DFT results

Compound	Space group	Case	Method	Remark	Result	experiment
rhombohedral Y$_{2}$Pd$_{4}$Sn	R$\bar{3}$m, rhombohedral	(10$\bar{1}$1)-oriented surface, 7.7 Å slab	TM	-	vacuum work function 3.30 eV	-
Mo2GaB	P63/mmc	(11-20) surface, 4.6 Å film	PET-MAD-S 1.6 (machine-learned potential)	-	surface energy γ 2.80 J m⁻²	-
monoclinic RhNiPt$_{3}$	Cm, monoclinic	-	DFT-PBEsol	-	spin polarisation of the electronic states near the Fermi level -10.29 %; highest spin magnetic moment among all atomic sites 0.496 Bohr magnetons; mixing energy relative to RhNi$_{4}$ and RhPt$_{4}$ in the I4/m structure -28.44 meV/atom	-
monoclinic Sc$_{6}$InS$_{4}$	P2$_{1}$/m, monoclinic	neutral Sc-site vacancy (6-fold site), vs. pure elements, 44 atoms/cell	DFT-r2SCAN	-	formation energy E$_{f}$ 1.32 eV	-
monoclinic TlSeO$_{2}$F	P2$_{1}$/m, monoclinic	-	DFT-HSE06	-	ΔH$_{f}$ -1.14 eV per atom	-
trigonal Pb$_{3}$Se$_{2}$Te	P$\bar{3}$m1, trigonal	(11$\bar{2}$0)-oriented surface, 8.8 Å slab	r²SCAN+rVV10	-	ionization potential (IP) 4.91 eV	-
Ti2Ni	Fd-3m	-	r²SCAN+rVV10	-	average DOS within approximately ±0.4 eV of the Fermi level 1.222 states/eV per atom	-
Ir2AuSi2	I4/mmm	(101) surface, 6.9 Å film	optB88-vdW	-	vacuum work function 4.41 eV	-
trigonal Pd$_{3}$Ni$_{3}$GeSi$_{2}$	P31m, trigonal	Si-site Sb, 1 of 6 replaced	DFT-HSE06	-	average DOS within approximately ±0.4 eV of the Fermi level 0.168 states/eV per atom	-
TiSb	P213	-	vdW-DF-C09	doubtful: it includes the strain energy of another functional's geometry	ΔH$_{f}$ -0.52 eV per atom	TiSb (P63/mmc): formation enthalpy -126.6 kJ/mol (powder, 298 K, high-temperature direct synthesis calorimetry)
monoclinic CsRbAg$_{6}$TeS$_{3}$	Cm, monoclinic	-	HISS+SOC	-	volume 33.7 Å^3/atom	-
orthorhombic Sr$_{2}$Bi$_{3}$	Immm, orthorhombic	-	DFT-PBEsol	-	cell parameter a 4.561 Å; b-axis length 7.922 Å; lattice constant c 9.522 Å; density 7.744 g/cm³; ⟨d$_{NN}$⟩ 3.335 Å; minimum distance between any two atoms 3.218 Å	-